Simulation summary

NaZnF3 (space group Pnma), +3% biaxial strain in the (001) plane by PBEsol → volume 12.1 Å³/atom; vs measured: unstrained NaZnF3 (Pnma): volume = 11.72 Å³/atom (293 K, diffraction)
alpha-quartz SiO2 (space group P3_121, #152) by PBE → shear modulus (Hill average) 42.03 GPa, Young's modulus (Hill average) 89.56 GPa, transverse speed of sound in a polycrystal 4.120 km/s, elastic Debye temperature 562.4 K; vs measured: shear modulus = 44.3 GPa (295 K, Voigt-Reuss-Hill average of measured elastic constants), Young's modulus = 76 GPa (quartz, single crystal, whisker, tensile along whisker axis), transverse speed of sound = 4.09 km/s (295 K, Voigt-Reuss-Hill average of measured elastic constants), Debye temperature = 572 K (alpha-quartz, single crystal, 298 K, from elastic constants)
AlCo (space group R-3m) by PBE → density of states within about 0.2 eV of the Fermi level 0.880 states/eV per atom, mean Fermi velocity 3.515 10⁵ m/s, spin polarisation near the Fermi level -27.25 %, largest spin moment on one atom 0.654 μB
orthorhombic YNiO3 perovskite by PBE → largest spin moment on one atom 0.752 μB; vs measured: YNiO3 (phase not stated): ordered moment = 1.4 μB (for Ni, Ni2+ site, expanded octahedra, neutron diffraction)
ScMoMnCo (space group P4mm) by r2SCAN → density of states within about 0.2 eV of the Fermi level 1.177 states/eV per atom, mean Fermi velocity 2.001 10⁵ m/s, spin polarisation near the Fermi level -33.00 %, largest spin moment on one atom 2.433 μB
tetragonal YAlN2 (space group P-4m2, #115) by PBE → mean electron effective mass 0.27 m_e
ZnGe2HfO5 (space group P3m1) by PBE → computed smallest direct gap 0.381 eV
monoclinic HfTiV2O8 (space group P2, #3), biaxially strained by -1.6% in the (001) plane by PBE → net magnetic moment 0.17 μB/atom
NbSTe, sheet, on the lattice of PtSTe by r2SCAN (remark: doubtful) → work function 5.22 eV
monoclinic TaMoC2 (space group C2/m, #12) by PET-MAD-S 1.6 (machine-learned potential) → volume 10.8 Å³/atom
cubic TiGe (space group F-43m, #216) by PET-OMAD-S (machine-learned potential) (remark: doubtful: the cell is unstable against strain in DFT) → elastic constant C11 54.10 GPa, elastic constant C12 66.89 GPa, elastic constant C44 -14.43 GPa
monoclinic CaMgCd2Cl8 (space group P2/m, #10) by PBE+D3(BJ) → lattice constant a 6.649 Å, lattice constant b 3.847 Å, lattice constant c 11.88 Å, density 3.188 g/cm³, mean distance to the nearest neighbour 2.607 Å, β of the conventional cell 100.8 °
MnCu2Al Heusler alloy (space group Fm-3m, #225) by r2SCAN → lowest optical phonon at the zone centre (negative if imaginary) 150.9 cm⁻¹
rhombohedral BiGaAsSb (space group R3m, #160) by MACE-MPA-0 (machine-learned potential) → formation energy 0.06 eV/atom
hexagonal BaAs2 (space group P6/mmm, #191) by PBE → density 5.524 g/cm³, mean distance to the nearest neighbour 2.963 Å, lattice constant a 4.631 Å, lattice constant c 4.647 Å, mean distance from the As site to its 3 nearest neighbours 2.674 Å
hexagonal MnTe2 (space group P6_3/mmc, #194) by PET-OMat-S (machine-learned potential) (remark: doubtful: it includes the strain energy of another functional's geometry) → energy relative to the Pa-3 structure 4.49 meV/atom
tetragonal Ag2InGaS4 (space group I-4, #82) by PBE → lattice constant a 5.845 Å, lattice constant c 11.07 Å, density 4.641 g/cm³, mean distance to the nearest neighbour 2.405 Å, shortest distance from Ga to its first shell of neighbours 2.318 Å, longest distance from Ga to its first shell of neighbours 2.318 Å
trigonal GeSi5 (space group P3m1, #156), P = 3 GPa by GFN1-xTB (tight binding) → volume 21.6 Å³/atom
M'-LuTaO4 by PBEsol → hole mass (harmonic mean over directions) 1.902 m_e
rhombohedral Na2Hf3Cl8 (space group R-3m, #166) by SevenNet-0 (machine-learned potential) → lowest optical phonon at the zone centre (negative if imaginary) -99.03 cm⁻¹
trigonal BiInGa2O6 (space group P-3m1, #164) by LAK → mean electron effective mass 0.28 m_e
hexagonal Na6SbBi (space group P-6m2, #187), ε_[0001] = -1%, uniaxial by PET-MAD-S 1.6 (machine-learned potential) → lowest optical phonon at the zone centre (negative if imaginary) 37.29 cm⁻¹
W3Ta3PtAg (space group Pmmm), -2.25% biaxial strain in the (001) plane, other dimensions held by vdW-DF → computed band gap 0.00 eV
cubic SrHfO3, ε_[110] = +0.8%, uniaxial by SevenNet-0 (machine-learned potential) → energy relative to the unstrained cell 0.636 meV/atom, uniaxial stress, positive in tension 1.798 GPa
In3GaTe2Se2 (space group F222), +0.5% biaxial strain in the (100) plane by PET-OMat-S (machine-learned potential) → volume 30.7 Å³/atom
tetragonal MnFePd3Ni3 (space group P-4m2, #115) by PBE → density of states within about 0.2 eV of the Fermi level 0.659 states/eV per atom, spin polarisation near the Fermi level -39.72 %, largest spin moment on one atom 3.705 μB
InAlS3 (space group R3c), +1% biaxial strain in the (0001) plane by PBEsol → lattice constant a 6.365 Å, lattice constant c 16.68 Å, density 4.052 g/cm³, mean distance to the nearest neighbour 2.435 Å, shortest distance from S to its first shell of neighbours 2.409 Å, longest distance from S to its first shell of neighbours 2.691 Å
rhombohedral AgCrSeTe (space group R3m, #160) by PBEsol → net magnetic moment 0.75 μB/atom
orthorhombic NbMo3 (space group Cmmm, #65), ε_[010] = +2%, uniaxial by PET-OMat-S (machine-learned potential) → volume 16.5 Å³/atom
monoclinic ZrTi3Si4 (space group Pm, #6) by PBE → volume 15.7 Å³/atom
wurtzite ZnTe (space group P6_3mc, #186), biaxially strained by -1.5% in the (0001) plane by bond-order (force field) → energy relative to the unstrained cell 3.928 meV/atom, mean in-plane stress, positive in tension -1.572 GPa
monoclinic Pb4CdSe3Te2 (space group Cm, #8) by PW91 (remark: doubtful) → mean electron effective mass 0.18 m_e